When Sr2CaRuO6 (I4/m) is calculated with DFT (r2SCAN), the volume is 13.5 Å³/atom.
We ran HSE12s on Te (Pm-3m) (pressure: 1.5 GPa) and found that its volume is 30.5 Å³/atom. As measured, Te (P3121) at ambient pressure has a volume of 33.94 Å³/atom (diffraction).
We ran SevenNet-l3i5 (machine-learned potential) on eta-AuSn4 (Ccce) (+1.2% axial strain in the [100] direction) and found that its volume is 26.4 Å³/atom. As measured, unstrained AuSn4 (Aea2) has a volume of 24.84 Å³/atom (diffraction).
We ran MACE-MPA-0+D3(BJ) (machine-learned potential) on C5H8NO3PSe (P21/c) and found that its volume is 11.6 Å³/atom.
We ran HSEsol on IrCu2Al4 (Cmmm) and found that its volume is 14.2 Å³/atom.
We ran DFT (r2SCAN) on La4GePTe2 (P2/m) and found that its volume is 31.9 Å³/atom.
We ran vdW-DF on C2H4S2 (Pna21) and found that its volume is 15.3 Å³/atom.
When SbF5 (I4/m) is calculated with optB88-vdW, the volume is 13.9 Å³/atom.
We ran DFT-PBEsol on MnLi4Au (Cmmm) (remark: not the ground state) and found that its volume is 15.1 Å³/atom.
When UCuAs2 (P4/nmm) (biaxially strained by +0.5% in the (001) plane) is calculated with DFT-PBEsol, the volume is 17.8 Å³/atom.
We ran CHGNet 0.3.0+D3(BJ) (machine-learned potential) on Kr (Fm-3m) (at 4 GPa) and found that its volume is 28.4 Å³/atom.
When Fe6InSb (P4/mmm) (+3.6% biaxial strain in the (001) plane) is calculated with PET-OMat-S (machine-learned potential), the volume is 14.0 Å³/atom.